DFT results

- SbSc5Se5 (#12): MACE-MPA-0 (machine-learned potential) isotropic shear modulus μ (Hill approximation) 41.26 GPa, Young's modulus E in the Hill approximation 100.0 GPa, Poisson's ratio from the Hill-averaged bulk and shear moduli 0.212, longitudinal sound velocity vl (polycrystalline) 4.830 km/s, transverse acoustic velocity vT in polycrystalline form 2.919 km/s, elastic Debye temperature θD 337.2 K
- As2CoMo (#194): MACE-MPA-0 (machine-learned potential) isotropic shear modulus μ (Hill approximation) 88.63 GPa, Young's modulus E in the Hill approximation 228.4 GPa, c11 248.0 GPa, c12 116.3 GPa, c13 144.9 GPa, c33 347.7 GPa
- ordered Sb2SSe0.5Te1.5 (#8): PET-OMAD-S+D3(BJ) (machine-learned potential) isotropic shear modulus μ (Hill approximation) 21.19 GPa, Young's modulus E in the Hill approximation 55.52 GPa, Poisson's ratio from the Hill-averaged bulk and shear moduli 0.310
- Al3Rb2 (#139): MACE-MPA-0 (machine-learned potential) isotropic shear modulus μ (Hill approximation) 11.37 GPa, Young's modulus E in the Hill approximation 27.88 GPa, c11 48.62 GPa, c12 6.43 GPa, c13 8.01 GPa, c33 20.95 GPa
- Al4CuTi5 (#123): PET-OMat-S (machine-learned potential) isotropic shear modulus μ (Hill approximation) 55.01 GPa, Young's modulus E in the Hill approximation 141.6 GPa, c11 165.3 GPa, c12 73.08 GPa, c13 94.84 GPa, c33 143.2 GPa
- MgNi2Sb2Ti (#122): PBEsol isotropic shear modulus μ (Hill approximation) 70.07 GPa, Young's modulus E in the Hill approximation 175.2 GPa, c11 208.9 GPa, c12 72.82 GPa
- InSe2V (#187): PET-OMAD-S (machine-learned potential) isotropic shear modulus μ (Hill approximation) 14.33 GPa, Young's modulus E in the Hill approximation 39.58 GPa, c11 104.8 GPa, c12 43.56 GPa, c13 22.20 GPa, c33 112.7 GPa
- Mo13Nb3 (#221): PBEsol isotropic shear modulus μ (Hill approximation) 123.5 GPa, Young's modulus E in the Hill approximation 320.3 GPa, c11 485.3 GPa, c12 151.5 GPa, c44 100.8 GPa, Poisson's ratio from the Hill-averaged bulk and shear moduli 0.297
- Au2InMg3 (#26): PET-MAD-S 1.6 (machine-learned potential) isotropic shear modulus μ (Hill approximation) 20.60 GPa, Young's modulus E in the Hill approximation 55.86 GPa, Poisson's ratio from the Hill-averaged bulk and shear moduli 0.356, longitudinal sound velocity vl (polycrystalline) 3.342 km/s, transverse acoustic velocity vT in polycrystalline form 1.580 km/s, elastic Debye temperature θD 196.6 K
- Ca3NiIn3Ge2 (P-62m): PET-OMat-S (machine-learned potential) isotropic shear modulus μ (Hill approximation) 30.86 GPa, Young's modulus E in the Hill approximation 76.82 GPa, c11 88.43 GPa, c12 22.26 GPa, c13 40.26 GPa, c33 68.83 GPa
- ordered Rb2S0.5Se0.5 (#166): PBEsol isotropic shear modulus μ (Hill approximation) 7.42 GPa, Young's modulus E in the Hill approximation 19.36 GPa, c11 25.78 GPa, c12 11.33 GPa, c13 12.18 GPa
- BrGaS (#31): MACE-MPA-0+D3(BJ) (machine-learned potential) isotropic shear modulus μ (Hill approximation) 10.91 GPa, Young's modulus E in the Hill approximation 26.99 GPa, Poisson's ratio from the Hill-averaged bulk and shear moduli 0.237
- C4HfNb2W (#8): PET-OMat-S (machine-learned potential) isotropic shear modulus μ (Hill approximation) 161.6 GPa, Young's modulus E in the Hill approximation 407.2 GPa, Poisson's ratio from the Hill-averaged bulk and shear moduli 0.260, longitudinal sound velocity vl (polycrystalline) 6.775 km/s, transverse acoustic velocity vT in polycrystalline form 3.860 km/s, elastic Debye temperature θD 567.4 K
- Ag3Au5Sn (#44): PET-OMAD-S (machine-learned potential) isotropic shear modulus μ (Hill approximation) 21.48 GPa, Young's modulus E in the Hill approximation 60.95 GPa, highest Γ-point phonon frequency of the simulation cell 142.4 cm⁻¹, excess enthalpy over a mechanical mixture of I4/mmm Ag8Sn and I4/mmm Au8Sn -33.24 meV per atom, Poisson's ratio from the Hill-averaged bulk and shear moduli 0.419, longitudinal sound velocity vl (polycrystalline) 3.190 km/s
- As5Ga6Sb (#157): PBEsol isotropic shear modulus μ (Hill approximation) 38.61 GPa, Young's modulus E in the Hill approximation 97.16 GPa, c11 124.0 GPa, c12 44.68 GPa, c13 30.07 GPa, c33 145.3 GPa
- RuSiTa (#11): MACE-MPA-0 (machine-learned potential) isotropic shear modulus μ (Hill approximation) 79.79 GPa, Young's modulus E in the Hill approximation 212.9 GPa, Poisson's ratio from the Hill-averaged bulk and shear moduli 0.334, longitudinal sound velocity vl (polycrystalline) 5.257 km/s, transverse acoustic velocity vT in polycrystalline form 2.626 km/s, elastic Debye temperature θD 356.9 K; vs experimental value: RuSiTa (orthorhombic TiFeSi type, Ima2): Debye temperature = 296 K (ceramic, calorimetric, low-temperature specific heat)